Crystal & Space group & System & Theory & Remark & Result & experimental value \\
\hline
rock-salt PbSe & Fm-3m & - & PBEsol & without LO-TO splitting & highest phonon wavenumber at q = 0 (without LO–TO splitting) 52 cm-1 & zone-centre TO phonon = 44 cm⁻¹ (300 K) \\
C2 Cu1 Na1 & P4/mmm & +1% uniaxial strain along [100] & rev-vdW-DF2 & - & energy difference ΔE with respect to the unstrained lattice 0.146 meV per atom; uniaxial stress (tension positive) 0.387 GPa & - \\
K4ZnBi2 & R-3m & - & PET-OMAD-S (machine-learned potential) & - & V/N 43.4 Å³/atom & K4ZnBi2 (C2221): volume = 40.82 Å³/atom (293 K, diffraction) \\
Cs3Li3P2 & R-3m & - & v2-sregTM & - & theoretical band gap E_g 1.49 eV & - \\
C1 Hf3 N3 Ta1 & Pmmm & - & HSE06 & without LO-TO splitting & highest phonon wavenumber at q = 0 (without LO–TO splitting) 635 cm-1 & - \\
As1 Bi2 Ga3 & Cmc2_1 & - & r²SCAN & - & theoretical band gap E_g 0.00 eV & - \\
Zn4S3Se & P-4m2 & at 16 GPa & r²SCAN & - & ε(0) 7.5 & - \\
alpha-Sn & Fd-3m & +1.6% uniaxial strain along [001], other dimensions held & GFN1-xTB (tight binding) & - & energy difference ΔE with respect to the unstrained lattice 2.110 meV per atom; uniaxial stress (tension positive) 1.189 GPa & - \\
Al1 Pd3 & Pm-3m & - & vdW-DF-cx & - & ΔE_f -0.61 eV per atom & - \\
La6 S1 Sb2 Se3 & C2 & - & LDA & - & density of states N(E) averaged over approximately E_F ± 0.4 eV 0.557 states/eV per atom & - \\
Ca1 N1 Pt1 & P4_2/mmc & +4.5% biaxial strain in the (110) plane & PBEsol & - & V/N 17.2 Å³/atom & - \\
Ir1 Sc1 Ti1 & P-62m & - & PET-OMAD-S (machine-learned potential) & - & ΔE_f -0.72 eV per atom & - \\
MoP2 & Fd-3m & - & HSE06 & - & theoretical band gap E_g 0.00 eV & MoP2 (orthorhombic Cmc21): band gap = 0 eV (metallic, no gap) \\
Al3 As6 Ga2 In1 & P3m1 & - & PET-OMAD-S+D3(BJ) (machine-learned potential) & without LO-TO splitting & highest phonon wavenumber at q = 0 (without LO–TO splitting) 375 cm-1 & - \\
F2 O3 Te2 & P-1 & +2% biaxial strain in the (001) plane & PET-MAD-S 1.6+D3(BJ) (machine-learned potential) & - & wavenumber of the lowest-lying optical phonon at the Brillouin zone centre (negative if imaginary) 75.46 cm-1 & - \\
KTlPbI4 & Cm & - & AM05 & - & bulk modulus B_0 11 GPa & - \\
Ag2 In2 S1 Se3 & Pm & +2% uniaxial strain along [010], other dimensions held & PBEsol & - & theoretical band gap E_g 0.00 eV & - \\
pyrochlore Lu2Ti2O7 & Fd-3m & - & r²SCAN & - & ε(0) 274.8 & - \\
In4PSb3 & P3m1 & - & HSE06 & - & theoretical band gap E_g 0.00 eV & - \\
Mo3 Se2 Te6 Ti1 & P3m1 & -1% uniaxial strain along [1-100] & r²SCAN+rVV10 & - & V/N 24.7 Å³/atom & - \\
Se5 Te1 Ti2 & Pm & - & rVV10 & - & ΔE_f -0.73 eV per atom & - \\
Ir3 W1 & Pm-3m & - & PBEsol & - & density of states N(E) averaged over approximately E_F ± 0.2 eV 0.691 states/eV per atom; average Fermi velocity 4.674 10⁵ m/s & - \\
half-Heusler TiIrAs & F-43m & - & PET-OMAD-S (machine-learned potential) & - & G_Hill 49.02 GPa; modulus of elasticity (Hill average) 133.0 GPa; elastic constant C11 196.9 GPa; elastic constant C12 132.8 GPa; elastic constant C44 65.15 GPa; Poisson's ratio (Hill) 0.356 & - \\
La1 O6 Ta1 Ti1 & P-31c & +1% biaxial strain in the (0001) plane & HLE16 & - & average electronic part of the relative permittivity 5.403; static refractive index n(0) averaged over directions 2.325; optical anisotropy Δn (n_e − n_o) -0.245 & - \\